rhombohedral perovskite KNbO₃, +2.4% (112̄0) biaxial strain by HSE06 hybrid DFT -> calculated electronic band gap 3.73 eV
Ac₄N₂Se₃ [C2/m, #12] by AM05 -> calculated electronic band gap 1.03 eV
Mg₂Zn₃O₅ [I4̄m2, #119], 1.5 GPa by r2SCAN0 -> calculated electronic band gap 4.20 eV [experiment: Zn0.6Mg0.4O (alloy, wurtzite, P63mc): optical gap = 4.35 eV (film, 298 K, approximate, excitonic absorption edge, barrier layers, optical transmittance)]
Cu3Au-type Mg₃In by HISS -> calculated electronic band gap 0.00 eV [experiment: band gap = 0 eV (AuCu3 type, a metal, no gap)]
MgLu₂TiO₆ [R3̄, #148] by DFT-LDA -> calculated electronic band gap 3.24 eV
Hg₂STe [P4̄m2, #115], +2% (001) biaxial strain by SOGGA11-X -> calculated electronic band gap 1.44 eV
HgMoO₄ [C2/c, #15] by DFT (PBEsol) -> calculated electronic band gap 2.13 eV
half-Heusler LuNiSb [F-43m] by DFT (PBEsol) -> calculated electronic band gap 0.21 eV
Cd₄Hg₂Se₂TeS₃ [C2, #5], 4 GPa by DSH+SOC -> calculated electronic band gap 1.36 eV
MgZn₄O₅ [R3̄m, #166] by GW (G0W0@r2SCAN) -> calculated electronic band gap 3.33 eV [experiment: Mg0.2Zn0.8O (wurtzite, P63mc): band gap = 3.58 eV (film, 300 K, UV-Vis transmittance and reflectance)]
ScN [P4₂/mnm, #136] by HISS -> calculated electronic band gap 3.82 eV [experiment: ScN (Fm-3m): band gap = 0.9 eV]
CaAlInO₄ [P2₁/m, #11] by optB86b-vdW -> calculated electronic band gap 2.83 eV